Computed values

Task: estimate the r2SCAN50 result for Han purple (BaCuSi2O6) [I4/mmm] (remark: doubtful).
Answer: calculated widest gap near the Fermi level 8.487 eV

Task: estimate the r2SCAN meta-GGA result for Ga_{Ge} in Ag2GeS3 [Cmc21] (1 in every 6 substituted).
Answer: calculated widest gap near the Fermi level 0.946 eV and calculated gap between filled and empty levels 0.000 eV
Experiment gives undoped Ag2GeS3 (Cmc21) a band gap of 1.98 eV (optical absorption edge).